Calculated properties

Task: estimate the PBEsol result for Ti3Ta2Si3 (Ama2).
Answer: density of states within about 0.4 eV of the Fermi level 0.767 states/eV per atom

Task: estimate the HSE06@PBE result for a (11-20)-oriented surface of rhombohedral NaTlF2 (R-3m) (5.2 Å film).
Answer: computed smallest direct gap 3.648 eV

Q: What does LDA give for a (010)-oriented surface of orthorhombic TiHfCSi (Pmc21) (14.4 Å film)?
A: The density of states within about 0.2 eV of the Fermi level is 0.447 states/eV per atom.

Q: What does MACE-MPA-0 (machine-learned potential) give for monoclinic YKSO (P2/m) (remark: doubtful: the cell and its end members may not have kept one structure)?
A: The energy of mixing from KYS2 and KYO2 in the R-3m structure is 132.3 meV/atom.

Task: estimate the r2SCAN result for Te_Br in a sheet of titanium(III) bromide (16.7% Te).
Answer: density of states within about 0.4 eV of the Fermi level 0.137 states/eV per atom, spin polarisation near the Fermi level 95.21 %, net spin moment of the cell 1 μB and largest spin moment on one atom 0.523 μB

Q: What does MACE-MPA-0 (machine-learned potential) give for ZrTi4N5 (Immm)?
A: The bulk modulus is 246 GPa.

Task: estimate the HSE06@PBE result for a (001)-oriented surface of alpha-cristobalite silicon(IV) oxide (P41212) (10.6 Å film).
Answer: computed smallest direct gap 5.499 eV
As measured, bulk SiO2 (P42/mnm) has an optical gap of 8.75 eV (single crystal, 290 K, optical absorption threshold).

Q: What does MACE-MPA-0 (machine-learned potential) give for a neutral Cu interstitial in In5AlN2Sb4 (Pm) (24-atom cell, from the pure elements)?
A: The formation energy is 0.45 eV.